DFT results

r²SCAN predicts that Nb2Al3 (Fdd2) has a magnetic moment of 0.00 μB/atom.
r²SCAN gives BaAg2Al3 (P6/mmm) a magnetic moment of 0.00 μB/atom.
r2SCAN+rVV10 gives DyNaS₂ (No. 166) (remark: 4f moments left out) a magnetic moment of 0.00 μB/atom.
PBE0 gives olivine-type GdNaGeO₄ (remark: the magnetic order is undecided) a magnetic moment of 0.00 μB/atom. As measured, it has a saturation moment per atom of 1.01 μB (polycrystal, in a saturating field, 0.4 K, saturation magnetisation in fields up to 7 T).
r2SCANh gives Cd₇Mg₈PbO₁₆ (No. 2) a magnetic moment of 0.00 μB/atom.
revTPSS gives AlBa₄Si₃ (No. 25) a magnetic moment of 0.00 μB/atom.
r2SCAN+rVV10 predicts that Sn₃MgCu₂S₈ (No. 166) has a magnetic moment of 0.00 μB/atom.
HSEsol predicts that ScAl31Sb16P16 (C2) has a magnetic moment of 0.00 μB/atom.